DFT (PBE) predicts that Ni2Be5N2 [Immm, #71] has a magnetic moment of 0.0 μB/atom.
DFT (r2SCAN) predicts that KCaLaH6 [P-6, #174] has a magnetic moment of 0.0 μB/atom.
r2SCAN+rVV10 gives PbLuCuSe3 [Cmcm, #63] a magnetic moment of 0.0 μB/atom.
DFT (PBEsol) predicts that LaRhAsO [P4/nmm, #129] has a magnetic moment of 0.0 μB/atom.
r2SCAN+U gives CoVMoO7 [P-1, #2] a magnetic moment of 0.0 μB/atom.
hybrid DFT (HSE06) predicts that Li3TaO4 [I-42m, #121] has a magnetic moment of 0.0 μB/atom.
r2SCAN+U gives perovskite CdVO3 [Pnma, #62] a magnetic moment of 0.0 μB/atom.
r2SCAN+rVV10 gives Cu2SnSiS4 [P3121] a magnetic moment of 0.0 μB/atom.
Experiment gives BiMnO3 (C2/c) a saturation moment per atom of 0.72 μB (monoclinic distorted perovskite, ceramic, 5 K, magnetometry). r2SCAN+rVV10 predicts that monoclinic BiMnO3 [C2/c, #15] has a magnetic moment of 0.8 μB/atom.
DFT (r2SCAN) gives Th2Ni3S2 [P21/c] a magnetic moment of 0.0 μB/atom.
DFT (r2SCAN) gives Pb4Cu3TcO12 [R3, #146] a magnetic moment of 0.0 μB/atom.
DFT (r2SCAN) gives KTaF6 [Fm-3m, #225] a magnetic moment of 0.0 μB/atom.
DFT (r2SCAN) predicts that Zr3Ir [I-42m, #121] has a magnetic moment of 0.1 μB/atom.
r2SCAN+U gives double perovskite Ba2NiMoO6 a magnetic moment of 0.0 μB/atom.
r2SCAN+rVV10 gives CsAgI3 [I4/mmm, #139] a magnetic moment of 0.0 μB/atom.
DFT (r2SCAN) gives GdRh2B2C [I4/mmm, #139] a magnetic moment of 1.2 μB/atom.